SevenNet-l3i5 (machine-learned potential) run on Al4GaIn3O12 [R3] finished: formation energy = -2.3 eV per atom
CHGNet 0.3.0 (machine-learned potential) run on BiNbBaNaO6 [F-43m], at p = 4 GPa finished: volume = 15 Å³ per atom
PBE run on MnSbSe2I [C2/m] finished: lattice constant a = 13.49 Å, lattice constant b = 4.061 Å, lattice constant c = 10.22 Å, density = 5.477 g/cm³, mean distance to the nearest neighbour = 2.701 Å, β of the conventional cell = 91.86 ° [experimental value: a = 13.319, b = 4.036, c = 10.105 Å (153 K, X-ray diffraction, on the paper's own axes)]
PBEsol run on Al2Ru [I4/mmm], (001)-plane biaxial strain: +0.5% finished: volume = 14 Å³ per atom
PBE run on γ-tungsten(VI) oxide (remark: doubtful) finished: mean electron effective mass = 0.35 electron masses [experimental value: electron mass 0.9 m_e (298 K, approximate value)]
LDA run on HfWTi2Si4 [Pm] finished: volume = 15 Å³ per atom
LDA+U run on CdGe2SnO5 [P3m1] finished: density of states within about 0.2 eV of the Fermi level = 0.092 states/eV per atom
HSEsol run on germanium monoselenide (GeSe), 2D sheet finished: electron affinity = 3.3 eV
SevenNet-0 (machine-learned potential) run on WAlN2 [P3m1], +3% biaxial strain in the (0001) plane finished: volume = 12 Å³ per atom
PET-OMAD-S+D3(BJ) (machine-learned potential) run on AlInPAs [R3m], (0001)-plane biaxial strain: +2% finished: energy relative to the unstrained cell = 8.209 meV/atom, mean in-plane stress, positive in tension = 2.678 GPa
PBEsol run on Ni2AlAs [Pmc21] finished: longest distance from Al to its first shell of neighbours = 2.508 Å
LDA run on Sn4S2SeTe [Pmmm] finished: volume = 26 Å³ per atom